DFT results

1. PtSc₅Sb₃ (P6₃/mcm): PBE ΔEf -0.92 eV/atom
2. ordered Hf₀.₅Ti₀.₅VO₄ (C222), on the lattice of HfTiZr2O8: r2SCAN (remark: doubtful) density of states N(E) averaged over approximately EF ± 0.4 eV 0.443 states/eV per atom, spin polarization near the Fermi level 99.99 %
3. Ag2TaNbO6 (R-3), +2% uniaxial strain along [0001], other dimensions held: optB88-vdW computed lowest direct bandgap 1.466 eV
4. GaB₃N₂P₂ (P3m1): PBEsol+D3(BJ) density of states N(E) averaged over approximately EF ± 0.2 eV 0.212 states/eV per atom
5. ordered In₀.₅Ga₀.₅S (R3m): PBE+D3(BJ) average volume per atom 23.6 Å³/atom
6. ordered W₀.₅Mo₀.₅Ge₀.₂₅Si₁.₇₅ (P4mm), -2.4% biaxial strain in the (001) plane: PET-OMat-S (machine-learned potential) strain energy Es 23.09 meV atom⁻¹, average in-plane stress (σxx + σyy)/2 (tensile > 0) -11.49 GPa
7. ordered PbHf₀.₅Ti₀.₅O₃ (P4mm): PBEsol me* 0.82 m_e
8. Hf₂SnPb₃O₉ (P4/mmm): vdW-DF2 computed lowest direct bandgap 2.679 eV
9. ZnPb₄Se₅ (I4/mmm): LDA (remark: doubtful: the gap is so narrow that the bands may be inverted) me* 0.21 m_e
10. GdCoPd12 (Fm-3c): PBE+U net spin moment 0.17 Bohr magnetons per atom
11. Al₃Cu₄Ru₃ (Pm), at 10 GPa: r2SCAN lattice parameter a 4.854 Å, lattice parameter b 4.067 Å, c-axis length 6.371 Å, density 8.669 g/cm³, mean NN distance 2.447 Å, min. Cu–1NN distance 2.395 Å
12. CdSc₆B₂Sb (P4/mmm), +1.2% uniaxial strain along [001]: PBEsol lattice parameter a 4.592 Å, c-axis length 9.397 Å, density 4.404 g/cm³, mean NN distance 2.497 Å, min. Cd–1NN distance 3.247 Å, longest Cd–neighbour distance in the first coordination sphere 3.277 Å
13. Y2OSe2, sheet: PBE mean NN distance 2.517 Å, vertical distance between the top and bottom atoms 12.40 Å, lattice parameter a 3.907 Å, mean first-shell distance at the Y site 2.567 Å
14. t-tellurium: LDA (remark: without LO-TO splitting) highest-frequency Γ mode without LO–TO splitting 124 1/cm [experimental value: highest zone-centre phonon 142 cm⁻¹ (Raman)]
15. Sr₂H₂ClBr (P4mm), +1.6% uniaxial strain along [100]: PW91 average volume per atom 21.1 Å³/atom
16. Ba₄KSb₃O (I4/mcm), -2.25% biaxial strain in the (010) plane, other dimensions held: SevenNet-l3i5 (machine-learned potential) strain energy Es 6.566 meV atom⁻¹, average in-plane stress (σxx + σyy)/2 (tensile > 0) -1.290 GPa
17. Nb₂TiN₃ (C2/m), -3.6% biaxial strain in the (001) plane, other dimensions held: r2SCAN+D3(BJ) density of states N(E) averaged over approximately EF ± 0.4 eV 0.381 states/eV per atom
18. MgLiF₃ (Pm3̄m): PET-MAD-S 1.6 (machine-learned potential) average volume per atom 9.1 Å³/atom
19. SrFCl (P4/nmm): LDA elastic stiffness constant C33 92.81 GPa, elastic stiffness constant C44 32.22 GPa, ν (Hill average) 0.294, vL (polycrystal) 4.964 km s⁻¹, vt (polycrystal) 2.680 km s⁻¹, ΘD (elastic) 337.4 K [experimental value: C33 76.8 GPa (ultrasonic and Brillouin scattering), C44 28.7 GPa (ultrasonic and Brillouin scattering)]
20. GaTe, sheet, +6% biaxial strain in its plane: r2SCAN wavenumber of the lowest-lying optical phonon at the Brillouin zone centre (negative if imaginary) 45.49 1/cm
21. ordered Pt₂Ge₀.₅Si₀.₅ (Pmc2₁): SevenNet-l3i5 (machine-learned potential) average volume per atom 15.5 Å³/atom
22. TiSO₅ (Pnma), +4.5% shear strain between [100] and [001]: r2SCAN+D3(BJ) (remark: doubtful) mh* (harmonic average over directions) 1.631 m_e
23. rutile manganese(II) fluoride (P4₂/mnm), +3.6% biaxial strain in the (001) plane: PW91 (remark: not the ground state) computed bandgap 1.67 eV [experimental value: unstrained MnF2 (rutile, P42/mnm): band gap 9.0 eV]
24. Al₂YLuO₆ (P4/mmm), on the lattice of LaYAl2O6: r2SCAN mh* (harmonic average over directions) 0.781 m_e
25. Fe₄CrLi₃O₈ (C2/m): r2SCAN net spin moment 0.13 Bohr magnetons per atom
26. Ba2NbZrO6 (P4/mmm), on the lattice of Pb2NbZrO6: PBE mean NN distance 2.224 Å, average Ba-site bond length (12 nearest neighbors) 2.925 Å
27. ordered Cd₀.₂Hg₀.₈S₀.₂Te₀.₈ (Imm2): PBEsol ΔEf -0.21 eV/atom
28. ordered CdTe₀.₇₅Se₀.₂₅ (P4̄3m), +1.5% biaxial strain in the (111) plane: LDA strain energy Es 3.301 meV atom⁻¹, average in-plane stress (σxx + σyy)/2 (tensile > 0) 1.188 GPa
29. ordered CsPbBr₁.₅I₁.₅ (Cmmm): SevenNet-0 (machine-learned potential) average volume per atom 48.0 Å³/atom
30. CeBaNCl₃ (Ima2): PET-OMat-S (machine-learned potential) average volume per atom 26.3 Å³/atom
31. V₂InLiO₇ (C2): PBE+U computed Eg sampled on the k-grid (possibly larger than the full-zone gap, set to 0 when less than 0.1 eV) 2.86 eV
32. ordered AlTe₀.₅Se₀.₂₅S₀.₂₅ (Pm), +1% biaxial strain in the (100) plane: PBE longest Al–neighbour distance in the first coordination sphere 2.688 Å, relative change in the (100) interplanar spacing -1.192 %